DFT results

- Pt₂ZnGa (space group P4/mmm, #123): r2SCAN cell volume per atom 14.4 Å³ per atom
- Ba₈Ag₂Ge (space group Cm, #8): r2SCAN cell volume per atom 49.2 Å³ per atom
- TlLaCdBr₆ (space group P3̄1c, #163): r²SCAN+rVV10 cell volume per atom 36.1 Å³ per atom
- Mg₆InBi (space group P4/mmm, #123): r2SCAN cell volume per atom 23.0 Å³ per atom
- SrHgGa₂Cl₈ (space group R3̄, #148): r²SCAN+rVV10 cell volume per atom 28.3 Å³ per atom
- CsAgHfBr6 (space group P-31c): r²SCAN+rVV10 cell volume per atom 38.5 Å³ per atom
- K2Eu2BiSb (space group P4mm): r²SCAN+rVV10 cell volume per atom 41.8 Å³ per atom
- Zr₂MoSi₂ (space group P4/mbm, #127): r2SCAN cell volume per atom 17.1 Å³ per atom
- Mg2NbPt3Bi3 (space group Cc): r2SCAN cell volume per atom 22.2 Å³ per atom
- Fr₂ErAgBr₆ (space group Fm3̄m, #225): r²SCAN+rVV10 cell volume per atom 34.6 Å³ per atom
- Sc₅Pd₄Ga (space group P4/mmm, #123): r2SCAN cell volume per atom 18.0 Å³ per atom
- Th₂Se₅ (space group Pbcn, #60): r2SCAN cell volume per atom 24.7 Å³ per atom; vs lab value: volume = 24.07 Å³/atom (diffraction)